Au$_3$Ni (P4/mmm, no. 123), Ag$_\text{Au}$ defect (next to 12 Au), 1 of 24 replaced by OFR2 -> electronic DOS in a window of about ±0.4 eV centered on the Fermi energy 0.918 states/eV per atom
InPtZr (F-43m, no. 216), Ni$_\text{Pt}$ defect, 1 of 8 replaced by LDA (remark: doubtful: the average over energy may be far from the value at the Fermi level itself, and can even change the other way) -> electronic DOS in a window of about ±0.4 eV centered on the Fermi energy 1.183 states/eV per atom
GaIr$_2$Zn (Fm-3m, no. 225) by HSE12s (remark: doubtful) -> electronic DOS in a window of about ±0.4 eV centered on the Fermi energy 0.215 states/eV per atom
Cu$_2$PdSe$_4$ (Imma, no. 74), V$_\text{Se}$ (q = 0) defect (next to 2 Cu and 2 Pd), calculated in a cell of 28 atoms by HSEsol -> electronic DOS in a window of about ±0.4 eV centered on the Fermi energy 0.415 states/eV per atom
BaMnGa2Ge (P2/m), Pb substituting for Ge, 1 in 6 by vdW-DF-C09 -> electronic DOS in a window of about ±0.4 eV centered on the Fermi energy 0.435 states/eV per atom, spin polarization around the Fermi energy 3.08 %, total spin magnetic moment of the cell 1.812 Bohr magnetons, largest local magnetic moment (spin contribution) 1.779 Bohr magnetons
AuIn$_3$Pd$_{12}$ (P4/mmm, no. 123), Pb$_\text{In}$ defect (site 2 of 2), 1 of 6 replaced by r2SCAN+SOC -> electronic DOS in a window of about ±0.4 eV centered on the Fermi energy 0.739 states/eV per atom
Sc3Pt4In (R-3m), neutral Sc vacancy (14-fold site), 32-atom cell by PBEsol -> electronic DOS in a window of about ±0.4 eV centered on the Fermi energy 0.508 states/eV per atom
La2PdAgSb4 (P-4m2), Au substituting for Pd, 1 in 4 by HSE06 -> electronic DOS in a window of about ±0.4 eV centered on the Fermi energy 0.361 states/eV per atom
Au$_8$Pd$_3$ (C2/m, no. 12), Hg$_\text{Au}$ defect (site 3 of 4), 1 of 24 replaced by r2SCAN -> electronic DOS in a window of about ±0.4 eV centered on the Fermi energy 0.295 states/eV per atom
TiMo2TaSe8 (Pmm2), Bi substituting for Mo (site 2 of 2), 1 in 8 by MS-PBEl -> electronic DOS in a window of about ±0.4 eV centered on the Fermi energy 0.471 states/eV per atom
L12-ordered CoPt$_3$ by rev-vdW-DF2 -> electronic DOS in a window of about ±0.4 eV centered on the Fermi energy 1.334 states/eV per atom, spin polarization around the Fermi energy -43.30 %, largest local magnetic moment (spin contribution) 1.825 Bohr magnetons [lab value: ordered moment 1.64 μB (for Co, polarized neutron diffraction)]
HfPd8Al2 (Immm), neutral Pd vacancy (next to 2 Al, 2 Hf and 8 Pd), 33-atom cell by r2SCAN -> electronic DOS in a window of about ±0.4 eV centered on the Fermi energy 0.310 states/eV per atom
AlBaGe (P6$_3$/mmc, no. 194), Rb$_\text{Ba}$ defect (site 1 of 2), 1 of 16 replaced by HISS -> electronic DOS in a window of about ±0.4 eV centered on the Fermi energy 0.383 states/eV per atom
rocksalt HfN, Sb$_\text{Hf}$ defect, 1 of 27 replaced by HSE06 -> electronic DOS in a window of about ±0.4 eV centered on the Fermi energy 0.247 states/eV per atom
SiZr$_2$ (I4/mcm, no. 140), Nb$_\text{Si}$ defect, 1 of 8 replaced by PBEsol -> electronic DOS in a window of about ±0.4 eV centered on the Fermi energy 0.739 states/eV per atom
Co$_4$IrTi (F-43m, no. 216) by rMS-RPBEl (remark: doubtful) -> electronic DOS in a window of about ±0.4 eV centered on the Fermi energy 1.056 states/eV per atom, spin polarization around the Fermi energy -53.39 %, largest local magnetic moment (spin contribution) 1.693 Bohr magnetons
Hf2ZrSnSe8 (P2/m), neutral Sn-on-Hf antisite (site 2 of 2), 24-atom cell by HLE17 -> electronic DOS in a window of about ±0.4 eV centered on the Fermi energy 0.282 states/eV per atom
AlNZr$_3$ (Cmcm, no. 63), Hf$_\text{Zr}$ defect (14-fold site), dopant: Hf, 8.33% by r2SCAN -> electronic DOS in a window of about ±0.4 eV centered on the Fermi energy 0.542 states/eV per atom
Nb9SeS8 (Cc), middle pair by PBEsol -> electronic DOS in a window of about ±0.4 eV centered on the Fermi energy 0.589 states/eV per atom, pair interaction energy E$_{int}$ (negative values indicate attraction) 0.035 eV
LaPd4B (P6/mmm), neutral Pd-on-La antisite (6-fold site), 36-atom cell by HSE06 -> electronic DOS in a window of about ±0.4 eV centered on the Fermi energy 0.283 states/eV per atom
HfTi2SnS8 (P2/m), neutral O interstitial, 24-atom cell by rev-vdW-DF2 -> electronic DOS in a window of about ±0.4 eV centered on the Fermi energy 0.237 states/eV per atom
La3Au8In3 (C2/m) by r2SCAN -> electronic DOS in a window of about ±0.4 eV centered on the Fermi energy 0.499 states/eV per atom
AlNNbTi (P-6m2, no. 187), Ti$_\text{i}$ (q = 0) defect, calculated in a cell of 32 atoms by r2SCAN+SOC -> electronic DOS in a window of about ±0.4 eV centered on the Fermi energy 0.478 states/eV per atom
ordered Mg$_2$PdGa$_{0.5}$Al$_{0.5}$ (P-6m2, no. 187), Pt$_\text{Pd}$ defect (next to 3 Al and 8 Mg), 1 of 8 replaced by HSE03 (remark: doubtful) -> electronic DOS in a window of about ±0.4 eV centered on the Fermi energy 0.245 states/eV per atom
CoGe$_2$In$_3$Sc$_3$ (P31m, no. 157), Al$_\text{Ge}$ defect, 1 of 6 replaced by LDA -> electronic DOS in a window of about ±0.4 eV centered on the Fermi energy 0.434 states/eV per atom
Y5Si3 (P63/mcm), Cd substituting for Si, 16.7% Cd by LDA -> electronic DOS in a window of about ±0.4 eV centered on the Fermi energy 0.844 states/eV per atom
Y2ScZn (P4mm), neutral Zn interstitial, 32-atom cell by PBEsol -> electronic DOS in a window of about ±0.4 eV centered on the Fermi energy 1.196 states/eV per atom
CoFe$_5$ (P-3m1, no. 164) by WC (remark: doubtful: the cells may be in different spin or electronic states, so their differences needn't come from the stated change) -> electronic DOS in a window of about ±0.4 eV centered on the Fermi energy 1.418 states/eV per atom
PTeY$_2$ (P6$_3$/mmc, no. 194) by PBEsol -> electronic DOS in a window of about ±0.4 eV centered on the Fermi energy 0.386 states/eV per atom
In$_3$Sc$_{12}$Zn (P4/mmm, no. 123), Mg$_\text{In}$ defect (site 2 of 2), 1 of 6 replaced by HSE06 -> electronic DOS in a window of about ±0.4 eV centered on the Fermi energy 1.117 states/eV per atom
Ge$_2$HfNbNi (C2/m, no. 12) by TM -> electronic DOS in a window of about ±0.4 eV centered on the Fermi energy 0.504 states/eV per atom
WMoSiGe3 (Amm2), neutral Si-on-W antisite, 36-atom cell by r2SCAN+SOC -> electronic DOS in a window of about ±0.4 eV centered on the Fermi energy 0.287 states/eV per atom